DFT results

HSE06 gives triclinic Y₆RuI₁₀ (010) (P1̄) (I termination above I and YI, from the bulk band edges) an ionization potential of 4.26 eV.
HSE06 gives trigonal Na₁₄Mn₂O₉ (0001) (P3̄) (3 Na termination above 3 O, from the bulk band edges) an ionization potential of 2.64 eV.
HSE06 gives monoclinic LiGeTaO₅ (001) (C2/c) (half a plane of LiGeO termination above O, from the bulk band edges) an ionization potential of 8.57 eV.
HSE06 predicts that monoclinic PdGeSeS₂ (001) (C2/m) (S termination above Ge, from the bulk band edges) has an ionization potential of 6.56 eV.
r2SCAN+rVV10 gives monoclinic SbF₅ (100) (C2/c) (F termination above F and SbF, from the bulk band edges) an ionization potential of 11.01 eV.
HSE06 gives the (0001) surface of LiScS2 (R-3m) (ending in half a plane of Li over S, from the bulk band edges) an ionization potential of 4.77 eV.
r2SCAN+rVV10 gives the (110) surface of CsHg5Cl11 (C2/m) (ending in Cl over Hg (out of HgCl) and Cl, from the bulk band edges) an ionization potential of 7.58 eV.
HSE06 gives the (102) surface of α-AgSbS2 (C2/c) (ending in S over S and Ag2Sb2, from the bulk band edges) an ionization potential of 6.05 eV.
r2SCAN predicts that orthorhombic LaSiAs₃ (100) (Pna2₁) (2 As termination above Si, from the bulk band edges) has an ionization potential of 4.51 eV.
r2SCAN gives orthorhombic K₃AuSn₄ (110) (Pmmn) (half a plane of K termination above K and Sn, from the bulk band edges) an ionization potential of 2.78 eV.
HSE06 gives monoclinic Cs₃Au₂Br₁₁ (001) (P2₁/c) (Br termination above Br and AuBr, from the bulk band edges) an ionization potential of 7.14 eV.
HSE06 gives orthorhombic BaLaCuSe₃ (101) (Pnma) (Cu termination above half a plane of Se and Se, from the bulk band edges) an ionization potential of 5.88 eV.
HSE06 gives the (110) surface of Zn4B6O13 (I-43m) (ending in half a plane of Zn over 2 O, from the bulk band edges) an ionization potential of 7.95 eV.
HSE06 predicts that spinel ZnMn₂O₄ (110) (half a plane of Zn termination above 2 O, from the bulk band edges) has an ionization potential of 5.76 eV.
r2SCAN gives the (201) surface of CuMgO2 (Cmme) (ending in O over Cu2Mg2O2, from the bulk band edges) an ionization potential of 4.22 eV.
HSE06 predicts that the (01-11) surface of Al4Cr2O9 (P-3c1) (ending in half a plane of O over Al, half a plane of O and O, from the bulk band edges) has an ionization potential of 7.21 eV.
r2SCAN gives orthorhombic GaAsO₄ (110) (C222₁) (GaO termination above O, from the bulk band edges) an ionization potential of 9.12 eV.
r2SCAN+U predicts that the (001) surface of NaFeF3 (Cmcm) (ending in NaF over F, from the bulk band edges) has an ionization potential of 4.58 eV.
HSE06 gives rhombohedral AgAlSe₂ (011̄8) (R3̄m) (Se termination above AgAl, from the bulk band edges) an ionization potential of 6.59 eV.
HSE06 predicts that rhombohedral Cu₃TaTe₃Se (112̄0) (R3m) (Te termination above half a plane of Cu and CuTaTeSe, from the bulk band edges) has an ionization potential of 4.83 eV.
HSE06 gives triclinic Sr₂Ni(SeO₃)₃ (001) (P1̄) (O termination above Se, O, O and O, from the bulk band edges) an ionization potential of 7.70 eV.
r2SCAN+rVV10 gives orthorhombic CsPbBr₃ (101) (Br termination above Cs, from the bulk band edges) an ionization potential of 6.24 eV. When CsPbBr3 (orthorhombic perovskite, Pnma) is measured, the ionisation energy is 5.61 eV (film, UPS).
r2SCAN+rVV10 predicts that tetragonal CuInGa₄Se₈ (001) (P4̄2m) (half a plane of Cu termination above 2 Se, from the bulk band edges) has an ionization potential of 5.31 eV.
r2SCAN+rVV10 gives trigonal Nd₂TeS₂ (0001) (P3̄m1) (S termination above Nd, from the bulk band edges) (remark: 4f levels left out) an ionization potential of 5.91 eV.
HSE06 predicts that rhombohedral ordered BaSe₀.₅S₀.₅ (101̄4) (R3̄m) (Ba₂SeS termination above Ba₂SeS, from the bulk band edges) has an ionization potential of 4.87 eV.
r2SCAN gives rhombohedral ZnPtF₆ (0001) (R3̄) (half a plane of Zn termination above 3 F, from the bulk band edges) an ionization potential of 9.64 eV.
r2SCAN gives fergusonite LuNbO₄ (110) (C2/c) (LuO termination above O, from the bulk band edges) an ionization potential of 5.91 eV.
HSE06 predicts that the (001) surface of CoSn2O5 (Cmcm) (ending in CoO over O, from the bulk band edges) has an ionization potential of 5.82 eV.
r2SCAN predicts that tetragonal Ag₂ZnSnS₄ (001) (I4̄2m) (half a plane of Ag termination above 2 S, from the bulk band edges) has an ionization potential of 5.16 eV.
HSE06 gives the (010) surface of EuMoO4F (P21/c) (ending in O over O, from the bulk band edges) an ionization potential of 9.89 eV.
HSE06 gives triclinic C₁₆H₁₂CdN₁₀S₂ (010) (P1̄) (H termination above H and C, from the bulk band edges) an ionization potential of 5.90 eV.
r2SCAN+rVV10 predicts that the (01-18) surface of CuPt-ordered InGaAs2 (R3m) (ending in InGaAs over As, from the bulk band edges) has an ionization potential of 4.88 eV.